DFT results

Compound, Symmetry, System, Theory, Remark, Result, measured
TiMo, P4/mmm, -, GGA-PBEsol, -, DOS near E_F (about ±0.2 eV) 1.292 states/eV per atom; ⟨v_F⟩ 4.017 10⁵ m/s; largest local spin magnetic moment μ_spin 0.003 μ_B, -
bcc indium, -, -, GGA-PBE, -, V/N 28 Å3/atom, In (I4/mmm): volume 25.49 Å³/atom (diffraction)
LaBiRu2O6, #155, -, GGA-PBEsol, -, mass per unit volume 8.944 g cm⁻³; average distance from each atom to its closest neighbor 2.090 angstrom; a-axis length 5.730 angstrom; cell parameter along the c axis 12.65 angstrom; avg. NN distance at the Ru site (6 neighbors) 2.031 angstrom, -
double perovskite cesium sodium yttrium chloride, -, lattice fixed to that of Cs2NaLaCl6, GGA-PBEsol, without LO-TO splitting, ω_max(Γ) 267 cm⁻¹, unstrained Cs2NaYCl6 (Fm-3m): highest zone-centre phonon 285 cm⁻¹ (Raman spectroscopy)
SnCSi6, P-42m, +0.75% uniaxial strain along [001], RPBE, -, V/N 19 Å3/atom, -
simple cubic bismuth, -, under 2 GPa, PBE+SOC, -, V/N 34 Å3/atom, Bi (R-3m) at ambient pressure: volume 35.38 Å³/atom (diffraction)
cubic tin dioxide, #205, (111)-plane biaxial strain: -1%, GLLB-SC, -, calculated energy gap 2.4 eV, "SnO2 (phase not stated): band gap 3.5 eV (approximate value, undoped n-type)"
Mg2TiGeO6, #146, (0001)-plane biaxial strain: -1.6%, GGA-PBE, -, ε_⊥ (normal to the (0001) plane) 1.021 %, -
zinc-blende GaN, F-43m, +2.4% biaxial strain in the (110) plane, PET-OMat-S (machine-learned potential), -, E_strain 15.42 meV atom⁻¹; average in-plane stress (σ_xx + σ_yy)/2 (tensile > 0) 8.438 GPa, -
Li3TaSe2Te2, #216, -, MACE-MPA-0 (machine-learned potential), -, V/N 34 Å3/atom, -
NbOsO4, #65, under uniaxial strain of +2% in the [100] direction, r²SCAN, -, DOS near E_F (about ±0.2 eV) 0.466 states/eV per atom; E_strain 5.561 meV atom⁻¹; applied uniaxial stress (σ > 0 for tension) 8.076 GPa, -
Mg3BiPAs2, #187, -, MACE-MPA-0 (machine-learned potential), -, lowest zone-center optical phonon frequency (negative if imaginary) 36.03 cm⁻¹, -
ordered W0.5Mo0.5O2, #187, -, r²SCAN, -, electron effective mass m* 0.64 m_0, -
SnSiO4, Cmmm, +0.5% uniaxial strain along [100], GGA-PBE, -, V/N 10 Å3/atom, -
zinc-blende Si0.5Sn0.5, -, -, GGA-PBE, -, V/N 28 Å3/atom, -
cubic perovskite lead titanate, -, -, GGA-PBEsol, -, calculated energy gap 1.6 eV, -
τ-AlMn, -, -, GGA-PBEsol, without LO-TO splitting, ω_max(Γ) 340 cm⁻¹, -
ZnIn2SiO6, #187, -, MACE-MPA-0 (machine-learned potential), without LO-TO splitting, ω_max(Γ) 983 cm⁻¹, -
cubic perovskite potassium nickel trifluoride, -, (001)-plane biaxial strain: -0.8%, CHGNet 0.3.0+D3(BJ) (machine-learned potential), -, lowest zone-center optical phonon frequency (negative if imaginary) 118.6 cm⁻¹, -
TiSiC2, #156, "(0001) biaxial strain, ε_∥ = +2%, ε_⊥ = 0", GGA-PBEsol, -, average distance from each atom to its closest neighbor 1.956 angstrom; shortest center-to-vertex distance in the C coordination polyhedron 1.905 angstrom; largest C–ligand distance in the first coordination shell 2.088 angstrom, -
CdMnSe2, #166, under uniaxial strain of +0.75% in the [0001] direction, GGA-PBE, -, a-axis length 3.931 angstrom; cell parameter along the c axis 19.62 angstrom; mass per unit volume 6.172 g cm⁻³; average distance from each atom to its closest neighbor 2.763 angstrom; shortest center-to-vertex distance in the Se coordination polyhedron 2.726 angstrom; largest Se–ligand distance in the first coordination shell 2.872 angstrom, -
ordered Mg0.5Zn0.5SiN2, #4, under uniaxial strain of +0.8% in the [100] direction, PBE0@PBE, -, calculated energy gap 5.8 eV, -
Ag6MgO4, #186, -, GGA-PBE, -, V/N 15 Å3/atom, -
GeHf2O6, #21, -, HSE, -, calculated energy gap 6.0 eV, -
MnFeNi6, Fm-3m, -2.25% biaxial strain in the (001) plane, r²SCAN, -, magnetic moment 1.3 μB per atom, -
Ti2SSe3, -, "sheet, +0.75% uniaxial strain in its plane, at right angles to a shortest lattice vector", PET-OMAD-S (machine-learned potential), -, "E_strain 0.344 meV atom⁻¹; σ_2D (uniaxial, tensile positive) 0.427 N/m", -
Ga2AlBi3, P63mc, -, PBE+D3(BJ), -, calculated energy gap 0.0 eV, -
HfZrPtAl, F-43m, -, PET-OMat-S (machine-learned potential), -, bulk modulus B 118 GPa, -
potassium nitrate, #59, P21/c before relaxation, PET-MAD-S 1.6+D3(BJ) (machine-learned potential), -, ΔE relative to Pnma 7.60 meV atom⁻¹, -
LuHfNbAl, #25, -, LAK, -, DOS near E_F (about ±0.2 eV) 1.082 states/eV per atom; ⟨v_F⟩ 2.642 10⁵ m/s, -
Li2CuTeS3I, Cm, +1% biaxial strain in the (010) plane, GLLB-SC, -, electron effective mass m* 0.41 m_0, -
TiVSi4, #38, (010)-plane biaxial strain: +1.2%, PET-OMat-S (machine-learned potential), -, E_strain 2.161 meV atom⁻¹; average in-plane stress (σ_xx + σ_yy)/2 (tensile > 0) 2.200 GPa, -